Calculated properties

Formula  Symmetry  Method  Volume per atom [A^3/atom]  experimental value
tetragonal Rb$_2$ScF$_5$  P4/mmm, tetragonal  DFT (r2SCAN)  20.3  -
Bi3SeS2I3  P63cm  r2SCAN+D4  34.1  -
hexagonal ordered Ba$_{0.5}$Ca$_{0.5}$O  P6$_3$/mmc, hexagonal  DFT-PBE  17.3  -
tetragonal BaIr$_6$P$_2$  P4/mmm, tetragonal  DFT (r2SCAN)  17.3  -
Ca2SnI6  P-3m1  r2SCAN+rVV10  40.4  -
monoclinic Li$_2$Fe$_3$O$_5$  C2/m, monoclinic  r2SCAN+U  9.4  -
orthorhombic Ra$_3$IBr$_5$  Imm2, orthorhombic  r2SCAN+rVV10  41.9  -
RbSbF6  R-3  DFT-PBE  18.5  -
Heusler Co$_2$FeGe  -  DFT (r2SCAN)  11.6  -
orthorhombic CsCuZrSe$_3$  Cmcm, orthorhombic  r2SCAN+rVV10  26.4  volume = 26.32 Å³/atom (153 K, diffraction)
Hg3Te2Se  C2  DFT (r2SCAN)  31.4  -
hexagonal Bi$_2$Cd$_3$I$_{12}$  P622, hexagonal  r2SCAN+rVV10  63.1  -
W3Ir  Pm-3n  DFT-PBE  15.8  -
tetragonal TlAlSe$_2$  I4/mcm, tetragonal  HSEsol  25.4  -
K3H(BH4)2  P-3m1  r2SCAN+rVV10  13.2  -
cubic Na$_6$O(SO$_4$)S  F$\bar{4}$3m, cubic  DFT (r2SCAN)  15.9  -